ZnTl2SiP4 [I-42m] by rev-vdW-DF2 -> bulk modulus 64 GPa
tetragonal LaIrGe [I4$_{1}$md] by DFT-HSE06 -> density of states within about 0.2 eV of the Fermi level 0.339 states/eV per atom
rhombohedral ZnIn$_{4}$N$_{4}$S [R3m], (0001) in-plane biaxial strain of +1% by r2SCAN+SOC -> energy relative to the unstrained cell 2.549 meV/atom, mean in-plane stress, positive in tension 2.489 GPa
hexagonal LiTaO$_{2}$ [P6$_{3}$/mmc] by HISS -> calculated smallest direct gap 3.006 eV
trigonal Sn$_{2}$GeSe$_{3}$ [P3m1], (11-20) in-plane biaxial strain of +1.6% by SOGGA11 (remark: doubtful) -> volume 24.3 Å³ per atom
3R-silver aluminum oxide, (0001) in-plane biaxial strain of +0.5% by LAK -> energy relative to the unstrained cell 0.534 meV/atom, mean in-plane stress, positive in tension 1.842 GPa
monoclinic Cs$_{2}$HfCl$_{2}$I$_{4}$ [C2/m] by MS0 (remark: doubtful) -> electron effective mass 1.74 electron masses
orthorhombic LaYGaAl [Amm2] by MACE-MPA-0 (machine-learned potential) -> volume 26.8 Å³ per atom
rhombohedral HfMnCu$_{3}$Zn [R3m] by DFT-r2SCAN (remark: not the ground state) -> formation energy -0.05 eV per atom
tetragonal Co$_{2}$Ni$_{3}$Ag [P4/mmm], (001) in-plane biaxial strain of -1.5% by rVV10 -> magnetic moment 0.84 μB per atom
L12 Fe$_{3}$Pt, (110) in-plane biaxial strain of -2.4% by MACE-MPA-0 (machine-learned potential) -> lowest optical phonon at the zone centre (negative if imaginary) 131.4 cm⁻¹
monoclinic PtCl₃I [C2/m, No. 12], (001) in-plane biaxial strain of +2.4% by r2SCAN+D3(BJ) -> energy relative to the unstrained cell 3.326 meV/atom, mean in-plane stress, positive in tension 0.888 GPa
triclinic B$_{6}$N$_{2}$P$_{2}$SbAs [P1] by DFT-HSE06 -> electron effective mass 0.43 electron masses
rhombohedral InAl$_{4}$P$_{2}$Sb$_{3}$ [R3m], 4 GPa by mBEEF -> volume 25.2 Å³ per atom
Ag2HgGeTeSSe2 [P1] by DFT-PBEsol -> lattice constant a 5.930 Å, lattice constant b 5.940 Å, lattice constant c 7.212 Å, density 6.422 g/cm³, mean distance to the nearest neighbour 2.442 Å
tetragonal NaLiS [P4$_{2}$/mmc] by TPSS (remark: doubtful) -> hole mass (harmonic mean over directions) 0.921 m_e
AgCd2InS4 [I-42m] by WC -> volume 24.6 Å³ per atom
tetragonal CaLa$_{2}$Ga$_{3}$ [P4/mmm], -2.4% [001] uniaxial strain by DFT-HSE06 -> lowest optical phonon at the zone centre (negative if imaginary) 54.92 cm⁻¹
orthorhombic TiTaNb$_{6}$ [Amm2], at the lattice parameters of TiTaW$_{6}$ by DFT-HSE06 -> density of states within about 0.2 eV of the Fermi level 1.022 states/eV per atom
monoclinic Zn$_{4}$TaNbN$_{6}$ [Cm] by PET-OMat-S (machine-learned potential) -> transverse speed of sound in a polycrystal 2.800 km/s, elastic Debye temperature 397.5 K
orthorhombic Y$_{3}$TaSe$_{7}$ [Cmcm] by DD-PBE0 -> calculated band gap 0.92 eV
hexagonal Ga$_{2}$TeS [P6$_{3}$mc], (0001) in-plane biaxial strain of +1.6% by DSH -> calculated smallest direct gap 1.779 eV
orthorhombic Lu$_{3}$NbO$_{7}$ [Cmcm] by r2SCAN+D3(BJ)-ATM -> lowest optical phonon at the zone centre (negative if imaginary) -88.85 cm⁻¹, mean electronic relative permittivity 4.682, long-wavelength refractive index (mean over directions) 2.164
zinc-blende BeS [F-43m], +2% biaxial strain in the (110) plane by sX-LDA -> calculated band gap 3.46 eV; vs measured: unstrained BeS (F-43m): band gap 5.5 eV
tetragonal V$_{2}$ZnCu [P4mm] by rev-vdW-DF2 -> volume 13.3 Å³ per atom
tetragonal Zr$_{4}$Al [I4/m] by DFT (LDA) -> density of states within about 0.4 eV of the Fermi level 1.175 states/eV per atom
monoclinic MgRuPb$_{2}$O$_{6}$ [C2/m] by HSE03 (remark: doubtful) -> volume 12.2 Å³ per atom
orthorhombic CoCuAl$_{2}$ [Imm2] by DFT-r2SCAN (remark: without LO-TO splitting) -> highest zone-center phonon 406 cm⁻¹
tetragonal Ni$_{2}$CuAl [P4/mmm] by r2SCAN+rVV10 -> density of states within about 0.2 eV of the Fermi level 0.257 states/eV per atom, mean Fermi velocity 4.550 10⁵ m/s
MgGeF6 [Fm-3m] by SOGGA -> shear modulus (Hill average) 44.58 GPa, Young's modulus (Hill average) 113.9 GPa, elastic constant C11 206.3 GPa, elastic constant C12 24.74 GPa, elastic constant C44 26.49 GPa
monoclinic Rb$_{2}$Ra$_{2}$S$_{3}$ [C2/m] by DFT-PBEsol -> formation energy -1.51 eV per atom
B20 NiSi [P213], +2.4% uniaxial strain along [111] by PET-OMat-S (machine-learned potential) -> volume 11.5 Å³ per atom; vs measured: unstrained NiSi (Pnma): volume 12.09 Å³/atom (diffraction)